tetragonal Zr2Cu: calculated and measured properties

Band gap
- calculated, r²SCAN: 0.00 eV
- calculated, DFT-LDA: 0.00 eV
- calculated, rev-vdW-DF2: 0.00 eV
- calculated, GGA-PBEsol: 0.00 eV
- calculated, revTPSS: 0.00 eV
- calculated, GGA-PBE: 0.00 eV
- calculated, RPBE: 0.00 eV
- calculated, r2SCAN+rVV10: 0.00 eV
- calculated, WC: 0.00 eV
- calculated, MS2: 0.00 eV
- calculated, vdW-DF2: 0.00 eV
- experiment: 0 eV (a metal, no gap)

Lattice constant a
- calculated, DFT-LDA: 3.164 Å
- calculated, GGA-PBEsol: 3.185 Å
- calculated, r²SCAN: 3.217 Å
- calculated, GGA-PBE: 3.227 Å
- experiment: 3.22 Å (X-ray powder diffraction)
- experiment: 3.227 Å (C11b)

Formation energy
- calculated, r2SCAN+rVV10: -0.124 eV/atom
- calculated, MACE-MPA-0 (machine-learned potential): -0.142 eV/atom
- calculated, r²SCAN: -0.128 eV/atom
- calculated, PET-MAD-S 1.6 (machine-learned potential): -0.134 eV/atom
- calculated, GGA-PBE: -0.146 eV/atom
- calculated, rev-vdW-DF2: -0.157 eV/atom
- calculated, SevenNet-0 (machine-learned potential): -0.107 eV/atom
- calculated, GGA-PBEsol: -0.146 eV/atom
- calculated, DFT-LDA: -0.121 eV/atom
- calculated, PET-OMAD-S (machine-learned potential): -0.136 eV/atom
- experiment: -32.85 kJ/mol, or -0.1135 eV/atom (formation enthalpy, high-temperature calorimetry)

Lattice constant c
- calculated, DFT-LDA: 10.92 Å
- calculated, r²SCAN: 11.18 Å
- calculated, GGA-PBEsol: 11.04 Å
- calculated, GGA-PBE: 11.19 Å
- experiment: 11.183 Å (X-ray powder diffraction)
- experiment: 11.206 Å (C11b)

Superconducting temperature
- calculated, r2SCAN, by Allen and Dynes formula: 0.74 K
- calculated, r2SCAN, by McMillan's formula: 0.72 K
- calculated, r²SCAN: 0.59 K
- experiment: 1 K

Volume
- calculated, GGA-PBEsol: 18.67 Å³/atom
- calculated, EAM (force field): 19.79 Å³/atom
- calculated, RPBE: 19.97 Å³/atom
- calculated, PET-OMat-S (machine-learned potential): 19.42 Å³/atom
- calculated, SevenNet-0 (machine-learned potential): 19.49 Å³/atom
- calculated, r2SCAN+rVV10: 19.12 Å³/atom
- calculated, revTPSS: 18.85 Å³/atom
- calculated, r²SCAN: 19.32 Å³/atom
- calculated, PET-MAD-S 1.6 (machine-learned potential): 19.32 Å³/atom
- calculated, PET-OMAD-S (machine-learned potential): 18.73 Å³/atom
- calculated, rev-vdW-DF2: 19.11 Å³/atom
- calculated, DFT-LDA: 18.1 Å³/atom
- calculated, GGA-PBE: 19.49 Å³/atom
- calculated, vdW-DF2: 20.41 Å³/atom
- experiment: 19.33 Å³/atom (diffraction)